At the SCAN+rVV10 level, ordered Zn0.375Cd0.625S (space group Pm, No. 6) shows an electron effective mass of 0.16 mₑ.
At the r2SCAN level, the (010) V4W5 surface (space group C2/m, No. 12) (film 8.6 angstroms in thickness) shows a surface energy σ of 3.21 J/m2.
At the SG4 level, the (10-10) Hf3IrAu2Al3 surface (space group P-62m, No. 189) (film 17.3 angstroms in thickness) (remark: doubtful: it includes the strain energy of another functional's geometry) shows a surface energy σ of 2.14 J/m2.
According to PBEsol+D3(BJ), the (11-20) In3GaPAs3 surface (space group P3m1, No. 156) (film 6.3 angstroms in thickness) has a valence band maximum below the vacuum level of 5.26 eV.
At the PBEsol level, LaSbO4 (space group I4_1/a, No. 88) shows a ΔHf of -2.41 eV atom⁻¹.
At the HSE06 level, Li2Cu2TiS4 (space group I-42m) shows a calculated width of the largest electronic gap close to EF of 2.734 eV and a calculated electronic gap between occupied and empty levels of 2.734 eV.
At the PBEsol+DMFT level, Co substituting for Mn (site 1 of 4) in Mn (space group I-43m) (1 in 29) shows a maximum PM-phase persistent d-shell moment of 1.526 μB and a maximum short-time (τ = 0) d-shell moment of 2.506 μB.
According to r2SCAN+rVV10, a chlorine-for-boron substitution (ClB) in HfFe5B2 (space group Immm, No. 71) (12.5% Cl-doped) has a D(E) averaged from about 0.4 eV below to about 0.4 eV above EF of 0.451 states/eV per atom, a spin polarization ratio near the Fermi energy of -8.80 %, a net spin magnetization integrated over the cell of 45.51 μB and a highest spin moment of any atom of 2.621 μB.
At the PBEsol level, Li4Si2Se5S (space group Cm, No. 8) shows a low-frequency dielectric constant of 7.7.
According to LDA, the (010) MgVO3 surface (space group Cmcm, No. 63) (film 10.1 angstroms in thickness) has an E_vac − E_CBM of 3.92 eV.
According to PBEsol, In substituting for P in Mg2PN3 (space group Cmc21) (1 in 8) has a substitution energy E_sub of 7.47 eV.
At the LDA level, Ba substituting for K in KInH (space group R-3m) (1 in 8) (remark: doubtful: it includes the strain energy of another functional's geometry) shows a substitution energy E_sub of -0.30 eV.
According to PET-MAD-S 1.6 (machine-learned potential), an iodine-for-sulfur substitution (IS) (site 3 of 3) in Cd3S2Te (space group Fdd2, No. 43) (1 of 8 replaced) has a substitution energy E_sub of 0.76 eV.
At the MS-PBEl level, a neutral vacancy on the barium sublattice (VBa) in BaNbAs (space group P4/nmm, No. 129) (24-site supercell) shows a D(E) averaged from about 0.4 eV below to about 0.4 eV above EF of 0.453 states/eV per atom.
At the HSE06 level, the (010) KCaBrI2 surface (space group P2_1/m, No. 11) (film 6.9 angstroms in thickness) shows a calculated direct gap Eg,dir of 4.462 eV.
At the PBEsol level, an ytterbium-for-scandium substitution (YbSc) in LiScAuAl (space group F-43m, No. 216) (1 of 8 replaced) (remark: doubtful) shows a substitution energy E_sub of 0.55 eV.
According to r2SCAN, Ga7P4AsSb2 (space group Cm, No. 8) has a lattice parameter a of 17.43 angstrom, a cell parameter along the b axis of 4.013 angstrom and a c of 9.841 angstrom.
According to LDA, the (11-20) RuRhCoAl surface (space group P3m1, No. 156) (film 8.2 angstroms in thickness) has a total magnetic moment per atom of 0.54 Bohr magnetons per atom.
According to LDA, neutral lithium at an interstitial site (Li_i) in FrAsTeO6 (space group P312, No. 149) (27-site supercell) has a calculated width of the largest electronic gap close to EF of 2.476 eV and a calculated electronic gap between occupied and empty levels of 0.000 eV.
According to HSE12s, a bismuth-for-arsenic substitution (BiAs) (next to 3 Ga and 1 In) in ordered In0.5Ga0.5As (space group Pmm2, No. 25) (1 of 12 replaced) has a calculated width of the largest electronic gap close to EF of 0.486 eV and a calculated electronic gap between occupied and empty levels of 0.486 eV. In experiments on undoped In0.5Ga0.5As (alloy, F-43m), the band gap is 0.75 eV.
At the HSE06 level, Co5Ni3Ag2 (space group P3m1) (remark: doubtful) shows a ΔHf of 0.02 eV atom⁻¹.
According to PBEsol, a neutral fluorine self-interstitial (F_i) in FrTl2F7 (space group Cmmm, No. 65) (30-site supercell) has a net spin magnetization integrated over the cell of 1 μB and a highest spin moment of any atom of 0.537 μB.
According to PBEsol, the (110) Mg8In3 surface (space group C2/m, No. 12) (film 8.1 angstroms in thickness) has a surface energy σ of 0.80 J/m2.
At the GW (G0W0@r2SCAN) level, Ga3Al2As3PSb (space group C2, No. 5) shows a calculated band gap of 1.60 eV.
At the HSEsol level, Ca2CdAs2 (space group Cmc2_1, No. 36) shows a calculated direct gap Eg,dir of 1.511 eV. When it is measured, the band gap is 1.0 eV (UV/vis absorption).
According to HISS, the (100) Pd8AuIn2 surface (space group C2/m, No. 12) (film 13.4 angstroms in thickness) has a calculated band gap of 0.00 eV.
At the PBEsol+DMFT level, a gold-for-iron substitution (AuFe) (next to 7 Al and 3 Fe) in LaFe5Al7 (space group C2, No. 5) (1 of 10 replaced) shows a maximum PM-phase persistent d-shell moment of 1.699 μB and a maximum short-time (τ = 0) d-shell moment of 2.272 μB.
At the HSE06 level, the (110) MnRh5In4 surface (space group P4/mmm, No. 123) (film 8.9 angstroms in thickness) shows a total magnetic moment per atom of 0.48 Bohr magnetons per atom.
At the HSE06 level, the (100) MgZn2SSe2 surface (space group Imm2, No. 44) (film 9.9 angstroms in thickness) shows a valence band maximum below the vacuum level of 6.45 eV.
At the PBEsol level, the (10-10) UCoAl surface (space group P-62m, No. 189) (film 11.2 angstroms in thickness) shows a surface energy σ of 2.06 J/m2.
At the HSE06 level, a bismuth-for-polonium substitution (BiPo) in La2S2Po (space group P-3m1, No. 164) (1 of 6 replaced) (remark: doubtful: a hybrid seldom loses a moment, so this one has probably kept a false state from its start) shows a calculated width of the largest electronic gap close to EF of 1.721 eV, a calculated electronic gap between occupied and empty levels of 0.000 eV, a net spin magnetization integrated over the cell of 0.000 μB and a highest spin moment of any atom of 0.000 μB.
According to PBEsol, the (11-20) NiAgCu2 surface (space group R3m, No. 160) (film 6.6 angstroms in thickness) has a work function of 4.49 eV.